DFT results

Formula; Symmetry; Case; Functional; Remark; Result; observed
rock-salt ZrN; Fm-3m; -; r²SCAN+rVV10; -; ΔHf -2.07 eV atom⁻¹; formation enthalpy = -365.3 kJ/mol (298.15 K)
barium strontium titanium oxide BaSrTi2O6; R3m; -; r²SCAN0; -; calculated direct band gap 4.628 eV; BaSrTi2O6 (alloy, Pm-3m): smallest direct gap = 3.96 eV (film, optical transmittance)
RuPt; P-6m2; -; AM05; -; volume per atom 14.1 Å³ per atom; -
titanium chromium boride TiCrB3; Cmcm; -; optB88-vdW; -; total magnetic moment per atom 0.22 Bohr magnetons per atom; -
NaTaSeS; P-6m2; -; PET-OMAD-S+D3(BJ) (machine-learned potential); without LO-TO splitting; highest Γ-point phonon frequency 378 cm⁻¹; -
Si; C2/m; +1.6% biaxial strain in the (001) plane; modified Tersoff (force field); -; volume per atom 21.4 Å³ per atom; unstrained Si (Fd-3m): volume = 20.02 Å³/atom (diffraction)
dysprosium niobium oxide DyNbO4; I4_1/amd; -; DFT-PBEsol; -; total magnetic moment per atom 0.83 Bohr magnetons per atom; -
WMoReS6; -; sheet, +1.2% uniaxial strain in its plane, at right angles to a shortest lattice vector; DFT-r2SCAN; -; "electronic DOS in a window of about ±0.2 eV centered on the Fermi energy 0.397 states/eV per atom; E_strained − E_unstrained 1.291 meV/atom; uniaxial stress (tension positive) 1.260 N/m"; -
Sc2MgCdIn2O8; Pm; -; DFT-PBEsol; -; mean distance between the indium site and the 5 closest atoms 2.081 Å; -
tungsten vanadium molybdenum oxide WV2MoO10; P-4; -1% uniaxial strain along [100]; DFT-r2SCAN; -; "length of lattice vector c 4.307 Å; D_calc 4.844 g/cm3; average nearest-neighbor distance 1.729 Å; min. O–1NN distance 1.612 Å; longest O bond length in the first coordination shell 1.962 Å; mean transverse normal strain 0.277 %"; -
barium indium oxide Ba2In2O5; Ima2; -; DFT (LDA); -; calculated direct band gap 0.930 eV; optical gap = 2.94 eV (at an unstated temperature, by diffuse reflectance spectroscopy, on a polycrystal)
WMoS2Se2; P-6m2; +1% biaxial strain in the (0001) plane; PBE+D3(BJ); doubtful; static dielectric constant 13.6; -
L10 NiZn; -; +0.5% uniaxial strain along [110]; DFT-PBE; -; mean transverse normal strain -0.188 %; -
Fe-Co-Pt-Ni compound Fe4CoPtNi4; Pm; -; DFT-r2SCAN; -; total magnetic moment per atom 1.65 Bohr magnetons per atom; -
PdNi3GeSi; Pmma; -; revPBE; doubtful: it includes the strain energy of another functional's geometry; ΔHf -0.34 eV atom⁻¹; -
CdIn2Se4; I-42m; at 4.5 GPa; PET-OMat-S (machine-learned potential); -; volume per atom 26.7 Å³ per atom; -